Zr3GeO8 [P-43m]; HSE06; theoretical energy gap: 5.8 eV
CuIrO3 [P-1]; r2SCAN; average volume per atom: 11 A^3/atom
CuZn2GaS4 [I-4, #82]; r2SCAN; modulus of rigidity (G): 37 GPa; elastic modulus (E): 97 GPa
wadsleyite (Mg2SiO4) [Imma], (001) surface; r2SCAN; γ_surf: 1.5 J m⁻²
monoclinic WO2; r2SCAN+rVV10; average volume per atom: 11 A^3/atom; vs measured: volume = 11.09 Å³/atom (diffraction)
Al2WO6 [P-31m, #162]; G₀W₀@r2SCAN; lowest direct QP gap from one-shot GW starting from r2SCAN: 4.56 eV; G₀W₀/r²SCAN gap difference E_g(direct) − E_g(fundamental): 0.44 eV
Co8AlSi4 [R-3m, #166]; PBEsol; max. atomic moment: 1.45 μ_B; magnetization: 0.53 T; spin polarization ratio at the Fermi energy (absolute value): 35 %; magnetic energy difference ΔE = E_other − E_FM (lowest-energy other order): 5 meV per magnetic atom
NiMo6Te8 [P-1]; r2SCAN; B_0: 52 GPa